{"formula": "triclinic Tl3(HSeO3)(SeO4)·2H2O", "sg": "P1", "xc": "r²SCAN+rVV10", "volume [A^3/atom]": 14.3}
{"formula": "hexagonal BiMgNa", "sg": "P-62m", "xc": "r²SCAN", "formation energy [eV/atom]": -0.46}
{"formula": "orthorhombic As3Ca3In", "sg": "Pnma", "xc": "r²SCAN", "ρ [g/cc]": 4.21, "energy above the convex hull of competing phases [meV/atom]": -16, "E_coh per atom [eV/atom]": 3.66}
{"formula": "orthorhombic Cu4Ga3Nb6", "sg": "P212121", "xc": "PBEsol", "formation energy [eV/atom]": -0.23}
{"formula": "Mg5Ag3Sb", "sg": "P63/mcm", "xc": "r²SCAN", "volume [A^3/atom]": 20.3}
{"formula": "orthorhombic MnNiO2", "sg": "Pmmn", "xc": "r²SCAN+U", "formation energy [eV/atom]": -1.60}
{"formula": "tetragonal Mg2RuY2", "sg": "I4/mmm", "xc": "r²SCAN", "volume [A^3/atom]": 23.9}
{"formula": "trigonal GaITe", "sg": "P3m1", "xc": "r²SCAN+D4", "conduction-band effective mass [m₀]": 0.17}
{"formula": "orthorhombic BeCa2Pt2", "sg": "Immm", "xc": "r²SCAN", "room-temperature resistivity [uOhm cm]": 10.3}
{"formula": "trigonal As2CaCu2Mg", "sg": "P-3m1", "xc": "r²SCAN", "magnetic moment [μB/atom]": 0.00}
{"formula": "rhombohedral BrCa2N", "sg": "R-3m", "xc": "r²SCAN with independent particles and HSE06's gap, where absorption reaches 1 per μm", "E(α = 1 μm⁻¹) [eV]": 3.57}
{"formula": "monoclinic Cl4HfHg", "sg": "C2/c", "xc": "r²SCAN", "hole effective mass in the heaviest direction [m₀]": 41.44, "energy separation between the highest and second-highest valence bands at the VBM k-point [eV]": 2.07, "minimum energy separation to the next conduction band for states near the CBM [eV]": 0.00, "smallest separation ΔE_min to the next band for near-edge hole states [eV]": 1.93, "r2SCAN limited electron DOS effective mass [m₀]": 3.60}
{"formula": "tetragonal N2YZr", "sg": "I41/amd", "xc": "isotropic Eliashberg theory in PBEsol", "superconducting T_c within the isotropic approximation to Eliashberg theory [K]": 3.7}
{"formula": "orthorhombic Ce2HLiO3", "sg": "Immm", "xc": "r²SCAN", "ρ [g/cc]": 6.68, "energy above the convex hull of competing phases [meV/atom]": 2, "E_coh per atom [eV/atom]": 5.65}
{"formula": "Na2PtS2", "sg": "Cmc21", "xc": "HSE06", "calculated min. direct gap [eV]": 2.80}
{"formula": "Li2CuAl3", "sg": "P63/mmc", "xc": "r²SCAN", "width of the photon-energy interval showing hyperbolic behaviour [eV]": 0.00, "CIELAB chroma": 1, "CIE 1976 lightness (L*)": 84, "a* value": 1, "b* value": 1, "minimum plasma energy over polarizations [eV]": 4.18}
{"formula": "orthorhombic Ag2S", "sg": "Cmcm", "xc": "a calculation of effective masses (r²SCAN on HSE06's structure, without spin-orbit coupling)", "⟨m_h*⟩ [m₀]": 0.78, "electron density-of-states effective mass [m₀]": 0.70, "effective electron mass m_n* in the direction of lowest mass [m₀]": 0.42, "heaviest principal electron mass [m₀]": 0.65, "energy of the next band above the CBM at the same k-point, relative to the CBM [eV]": 0.56, "m*_DOS,h [m₀]": 0.87, "measured": "Ag2S (P21/c): electron mass 0.45 m_e; Ag2S (α, monoclinic, P21/c): hole mass 7.8 m_e (density-of-states)"}
{"formula": "orthorhombic IrPPd3Pt4", "sg": "Cmcm", "case": "wavelength: 633, thickness: 10", "xc": "PBEsol", "b* value": 4, "CIELAB chroma": 4, "fraction of incident solar radiation absorbed by a flat surface [%]": 29, "visible light transmittance of a film 10 nm thick [%]": 17, "width of the photon-energy interval showing hyperbolic behaviour [eV]": 0.00, "reflectance contrast between polarisations at 633 nm [points]": 7}
{"formula": "tetragonal GaGe2Yb2", "sg": "P4/mbm", "xc": "r²SCAN", "magnetic moment [μB/atom]": 0.00}
{"formula": "tetragonal AgCs3Ge4", "sg": "P-4m2", "xc": "r²SCAN", "formation energy [eV/atom]": -0.22}
{"formula": "tetragonal Ga3I12LiNa2", "sg": "I-4", "xc": "r²SCAN+rVV10", "ρ [g/cc]": 3.94, "energy above the convex hull of competing phases [meV/atom]": 33, "E_coh per atom [eV/atom]": 2.52}
{"formula": "monoclinic Br6Cu6S10W5", "sg": "Cm", "xc": "r²SCAN+rVV10", "calculated Kane energy E_P of the lowest direct interband transition [eV]": 0.00}
{"formula": "orthorhombic F5GeK", "sg": "P212121", "xc": "r²SCAN", "calculated E_gap [eV]": 6.41}
{"formula": "Nd8Ti8O19Se9", "sg": "Pm", "xc": "r²SCAN", "volume [A^3/atom]": 17.0}
{"formula": "orthorhombic C2Si2Y3", "sg": "Cmmm", "xc": "r²SCAN", "ρ [g/cc]": 4.39, "E_coh per atom [eV/atom]": 5.90, "density of states at the Fermi level [per eV per atom]": 0.504}
{"formula": "chalcopyrite LiGaTe2", "sg": "I-42d", "xc": "PBE0", "magnetic moment [μB/atom]": 0.00}
{"formula": "PtSi2P2", "sg": "Cc", "xc": "r²SCAN+rVV10", "ρ [g/cc]": 6.11, "E_coh per atom [eV/atom]": 5.08}
{"formula": "K3Be2ZnSb3", "sg": "P-6m2", "xc": "r²SCAN", "magnetic moment [μB/atom]": 0.00}
{"formula": "Mg(ClO2)2", "sg": "P-1", "xc": "r²SCAN", "calculated E_gap [eV]": 2.90}
{"formula": "tetragonal Cl4FGa2Sc", "sg": "P4/mmm", "xc": "r²SCAN+rVV10", "volume [A^3/atom]": 24.7}
{"formula": "orthorhombic Bi3Na6Y", "sg": "Immm", "xc": "HSE06", "calculated E_gap [eV]": 0.25}
{"formula": "orthorhombic AgCaSb", "sg": "Pnma", "xc": "r²SCAN", "volume [A^3/atom]": 24.9, "measured": "volume 24.75 Å³/atom (diffraction)"}